Calculated properties

* RbLiS in P4/nmm: DFT-PBE average volume per atom 24.1 A^3/atom [experimental value: volume = 23.67 Å³/atom (diffraction)]
* Mn<sub>2</sub>TlAsTe in I4mm, #107: PBE, unrelaxed mean altermagnetic band splitting calculated with PBE 0.183 eV, maximal altermagnetic spin-splitting energy at the GGA-PBE level 0.63 eV, maximum local magnetic moment (PBE) 3.66 μ_B